DFT results

## wurtzite GaAs in P63mc, (10-10) surface, 3.4 Å film
LDA results
E_vac − E_CBM: 3.7 eV
measured: GaAs (F-43m): electron affinity = 4.07 eV (300 K)

## GaAlNP in P3m1, (11-20) surface, 7.0 Å film
HSE06 results
E_vac − E_CBM: 3.8 eV

## wurtzite GaN, (10-10)-oriented surface, film thickness 5.6 Å
LDA results
E_vac − E_CBM: 4.3 eV
measured: electron affinity = 4.06 eV ((10-10) face, scanning tunnelling spectroscopy in vacuum)

## Bi2Sb2S3Te3 in Cm, #8, sheet, 1-layer
PBEsol+D3(BJ) results
E_vac − E_CBM: 4.6 eV

## aluminum antimonide AlSb in F-43m, #216, (110)-oriented surface, film thickness 8.7 Å
optB86b-vdW results
E_vac − E_CBM: 4.3 eV
measured: electron affinity = 3.65 eV (single crystal, (110) face, photoelectric threshold minus gap)

## indium gallium arsenide InGaAs2 in Pmn21, #31, (100)-oriented surface, film thickness 8.3 Å
PW91 results
E_vac − E_CBM: 3.9 eV

## Sb2Se2S, sheet
PBEsol results
remark: doubtful
E_vac − E_CBM: 4.6 eV

## Mg2Hg2S3Se in R3m, #160, (11-20)-oriented surface, film thickness 8.4 Å
PBE+D3(BJ) results
E_vac − E_CBM: 4.4 eV

## GeO2, (001) film, t ≈ 7 Å, outermost Ge atoms replaced with Si
PBE results
E_vac − E_CBM: 7.0 eV

## zincblende MgSe, (110)-oriented surface, film thickness 8.4 Å
HSE06@PBE results
E_vac − E_CBM: 3.1 eV

## Na5ClBr4 in I4/mmm, #139, (100)-oriented surface, film thickness 8.4 Å
PBE results
E_vac − E_CBM: 2.4 eV

## Sc4SSe3Te2, sheet
HSE06 results
E_vac − E_CBM: 4.7 eV